According to DFT (PBEsol), Cs2Al2P2S (C2/m) (biaxially strained by -2% in the (001) plane) has a lowest optical phonon at the zone centre (negative if imaginary) of 43.34 cm⁻¹.
According to HSE06 hybrid DFT, the Ni-Au-In compound NiAuIn2 (P4/mmm) (at a pressure of 10 GPa) (remark: doubtful: it relaxed to a cell whose proportions differ from the given one's by over 8%) has a volume of 16 Å³ per atom.
According to CHGNet 0.3.0+D3(BJ) (machine-learned potential), CuGaI4 (I-4) (at 0.5 GPa) (remark: without LO-TO splitting) has a top optical phonon of 166 cm⁻¹.
According to HSE06 hybrid DFT, Ga3AlN3As (Pm) (biaxially strained by -1.2% in the (001) plane) has an energy relative to the unstrained cell of 3.606 meV/atom and a mean in-plane stress, positive in tension of -3.596 GPa.
At the PET-OMat-S (machine-learned potential) level, the Ir-Ni-Sn compound IrNiSn4 (R-3m) shows a lowest optical phonon at the zone centre (negative if imaginary) of 63.85 cm⁻¹.
According to HSE06 hybrid DFT, InAl3P2Bi2 (Amm2) has a transverse speed of sound in a polycrystal of 2.498 km/s and an elastic Debye temperature of 276.0 K.
According to r2SCAN meta-GGA, ordered Ba0.5Sr0.5 (Pm-3m) has a density of states within about 0.2 eV of the Fermi level of 1.486 states/eV per atom, a mean Fermi velocity of 2.569 10⁵ m/s, a Drude plasma energy (mean over directions) of 2.280 eV and a resistivity times mean free path, ρλ (mean over directions) of 32.58 10⁻¹⁶ Ω m².
At the PET-MAD-S 1.6 (machine-learned potential) level, Heusler MgNi2Sb (remark: without LO-TO splitting) shows a top optical phonon of 279 cm⁻¹.
According to HSE06 hybrid DFT, calcium copper phosphide (CaCuP) (P63/mmc) (remark: doubtful) has a computed band gap of 0.6 eV. Measurements on CaCuP (hexagonal, planar Cu-P sheets, P63/mmc) find a band gap of 0.9 eV (film, optical transmission and reflection).
According to r2SCAN meta-GGA, lanthanum platinum sulfide (La2PtS) (R-3m) has an energy of formation of -1.8 eV per atom.
According to r2SCAN meta-GGA, lanthanum gold silicide (LaAuSi) (Pmma) has a volume of 23 Å³ per atom.
At the r²SCAN+D3(BJ) level, AsS2 (P21) shows a volume of 23 Å³ per atom.